DFT results

Formula & Symmetry & System & lab value & Method & Computed electronic band gap [eV] \\
\hline
AlB3N4 & Pmm2 & at 1.5 GPa & - & PBE+D3(BJ) & 2.3 \\
trigonal Al2 In1 P3 & P3m1, #156 & in the InAl2As3 lattice & - & GW (G0W0 from PBE) & 1.7 \\
trigonal Ba2 O9 Sr1 Zr3 & P-3m1, #164 & - & - & DFT-PBEsol & 3.1 \\
KLaAu4O8 & I-4 & on the lattice of RbLaAu4O8 & - & HSE06@PBE & 3.2 \\
CdCl2 & R-3m & - & band gap 6.4 eV (single crystal, near-normal-incidence reflectance) & HSE06@PBE & 4.7 \\
LiNO2 & Imm2 & - & - & GW (G0W0 from PBE) & 5.5 \\
MgZnO2 & Cm & -1% biaxial strain in the (100) plane & Mg0.5Zn0.5O (alloy): band gap 4.5 eV (film, metastable solid solution) & HSE06+D3(BJ)-ATM & 3.8 \\
tetragonal ZrO2 & - & (001) biaxial strain, ε = -1.6% & unstrained ZrO2 (tetragonal, P42/nmc): band gap 5.78 eV (direct) & PBE0@PBE & 6.9 \\
In2CO & P3m1 & - & - & DFT-HSE06 & 0.0 \\
GaAlN2 & P3m1 & P3m1 order with 38% unlike pairs & - & HSE06@PBE & 3.9 \\
tetragonal C1 O4 Sn1 & P4/nbm, #125 & - & - & r²SCAN+rVV10 & 0.0 \\
trigonal Au3 Cs1 O2 & P-3m1, #164 & - & - & HSE06@PBE & 2.9 \\